First-principles data

Calculations on Ge5SnS5Se [P3m1] with LDA yield an average volume per atom of 20.0 Å³ per atom.
With PET-OMat-S (machine-learned potential), we obtain for alpha-AgSbS2 [C2/c, No. 15] (C2 before optimization) an average volume per atom of 24.6 Å³ per atom. As measured, it has a volume of 23.17 Å³/atom (diffraction).
Calculations on RuCo3Si8 [Cmmm, No. 65] with PBEsol yield an average volume per atom of 13.1 Å³ per atom.
Calculations on TaTi2Se4Te2 [P3m1] (-2% biaxial strain in the (0001) plane) with r²SCAN+D3(BJ) yield an average volume per atom of 23.7 Å³ per atom.
With PET-OMat-S (machine-learned potential), we obtain for CoGe2 [C2/m] an average volume per atom of 14.8 Å³ per atom.
Calculations on C12H14Ru [P212121, No. 19] (1.5 GPa) with PET-OMAD-S+D3(BJ) (machine-learned potential) yield an average volume per atom of 7.3 Å³ per atom. Experiment gives C12H14Ru (P212121) at ambient pressure a volume of 8.68 Å³/atom (100 K, diffraction).
With PBEsol, we obtain for BaSrAg2PSb [Imm2, No. 44] an average volume per atom of 26.5 Å³ per atom.
Calculations on AgCu2AlTe4 [I-42m, No. 121] with MACE-MPA-0 (machine-learned potential) yield an average volume per atom of 28.6 Å³ per atom.
Calculations on Cu2ZnGeTe4 [I-4, No. 82] (+1% uniaxial strain parallel to [001]) with optPBE-vdW yield an average volume per atom of 28.7 Å³ per atom.
With PET-OMat-S+D3(BJ) (machine-learned potential), we obtain for C8H5ClP4 [P-1, No. 2] an average volume per atom of 12.5 Å³ per atom.
Calculations on Te [R-3] with HSE06 yield an average volume per atom of 38.2 Å³ per atom. In the lab, Te (P3121) shows a volume of 34.00 Å³/atom (diffraction).
With PBEsol, we obtain for ordered Hf0.5Zr0.5Zn2 [Immm, No. 71] an average volume per atom of 16.4 Å³ per atom.
With MS1, we obtain for Sc6O [P-31m, No. 162] an average volume per atom of 21.4 Å³ per atom.
Calculations on BaSrCa4P2Sb2 [I4mm, No. 107] with PBEsol+D3(BJ) yield an average volume per atom of 33.3 Å³ per atom.
Calculations on AlGaTe2 [Cm] with HSE06+D3 yield an average volume per atom of 31.3 Å³ per atom.
With r²SCAN, we obtain for Ta4Mo3 [R3m, No. 160] an average volume per atom of 16.9 Å³ per atom.
With CHGNet 0.3.0 (machine-learned potential), we obtain for PuTl3 [Pm-3m] (+3% biaxial strain in the (111) plane) an average volume per atom of 29.3 Å³ per atom.
Calculations on gray As [R-3m, No. 166] (biaxial ε∥ = +2.4%, (0001) plane) with r²SCAN+rVV10 yield an average volume per atom of 22.1 Å³ per atom. Experimentally, unstrained As (R-3m) has a volume of 21.53 Å³/atom (diffraction).
With r²SCAN, we obtain for Ag12In3Sn [Im-3m, No. 229] an average volume per atom of 18.5 Å³ per atom.
Calculations on ZrCrSb [Pnma] (+0.8% uniaxial strain along [010]) with r²SCAN yield an average volume per atom of 20.0 Å³ per atom.
Calculations on MoRuIrO6 [P-3m1, No. 164] (P-3m1-type order, 33% pairs of dissimilar atoms) with MACE-MPA-0 (machine-learned potential) (remark: not the ground state) yield an average volume per atom of 10.2 Å³ per atom.
With r²SCAN, we obtain for Co6AlGaSi4 [P6/mmm, No. 191] an average volume per atom of 12.6 Å³ per atom.
With HSE06, we obtain for YSi2 [P6/mmm, No. 191] (+2% uniaxial strain parallel to [0001]) an average volume per atom of 19.0 Å³ per atom. As measured, unstrained YSi2 (P6/mmm) has a volume of 17.71 Å³/atom (diffraction).
With r²SCAN, we obtain for MnAl [P4/mmm, No. 123] (-1.5% uniaxial strain parallel to [110]) an average volume per atom of 13.4 Å³ per atom.